Calculated properties

formula & space group & system & functional & calculated VBM–CBM gap [eV] & measured \\
\hline
Ag$_{2}$HgS$_{2}$SeSnTe & P1 & - & HSE06 & 0.60 & - \\
WAl & P4/nmm & on the lattice of WSi & PBEsol & 0.00 & - \\
Ba$_{2}$O$_{9}$V$_{3}$ & P2$_{1}$ & uniaxial strain ε = +2.25% along [001] & HSEsol & 2.61 & - \\
Pt$_{2}$Se$_{6}$Sn & P-3m1 & 8 GPa & HSE06+D3(BJ) & 0.00 & - \\
Au3Ag3Sn2 & P-6m2 & - & HSE06 & 0.00 & - \\
HfPtS$_{6}$Ti & P3m1 & - & HSE06 & 0.99 & - \\
InIr$_{2}$Ti & I4/mmm & lattice parameters set to HfIr$_{2}$In values & HSE06 & 0.00 & - \\
AlNiRuTi & F-43m & lattice parameters set to HfRuNiAl values & PBEsol & 0.00 & - \\
SSe$_{5}$Sn$_{3}$ & R3 & [1-100], [11-20] shear strain component = +1.2% & evGW0@r2SCAN & 1.52 & unstrained SSe5Sn3 (alloy, P-3m1): optical gap 1.41 eV (300 K, piezoreflectance) \\
B$_{2}$S$_{6}$SiSr & P1 & lattice parameters set to BaB$_{2}$SiS$_{6}$ values & HSE06 & 3.87 & - \\
MgO$_{6}$SrTi$_{2}$ & Fm-3m & - & r2SCAN+D3(BJ) & 2.39 & - \\
H$_{6}$InLiRu & P312 & - & HSE06 & 2.93 & - \\
Au$_{2}$Ga$_{2}$Zn & P-3m1 & lattice parameters set to Pt$_{2}$ZnGa$_{2}$ values & HSE06 & 0.00 & - \\
GeSi$_{5}$Sn$_{2}$ & Cmm2 & - & HSE06 & 0.70 & - \\
BCNa & P6$_{3}$/mmc & biaxial ε$_{∥}$ = -3%, (0001) plane & r2SCANh & 1.52 & - \\
MgPbSe2 & P-3m1 & - & HSE06 & 1.08 & - \\
BaCuPdSi & R3m & - & HISS+SOC & 0.00 & - \\
Mo5NbRh2 & P-4m2 & on the lattice of Ta5NbRh2 & HSE12+SOC & 0.00 & - \\
Ca$_{2}$IrN$_{2}$Rh & Pmmm & lattice parameters set to Sr$_{2}$IrRhN$_{2}$ values & rMS-RPBEl & 0.00 & - \\
HgSnSr & P6$_{3}$mc & uniaxial strain ε = -1% along [0001] & BEEF-vdW & 0.00 & - \\
BrMgPSe$_{2}$ & C2/m & - & r2SCAN & 0.86 & - \\
beta-cobalt aluminide & - & biaxial ε$_{∥}$ = +1%, (111) plane & MS2 & 0.00 & unstrained CoAl (Pm-3m): band gap 0 eV (metallic, no gap) \\
CuBrCl & P2/m & - & OFR2 & 0.00 & - \\
Ba$_{2}$O$_{6}$PbPt$_{2}$Sr & Cm & biaxial ε$_{∥}$ = +0.8%, (010) plane & HSE06 & 1.92 & - \\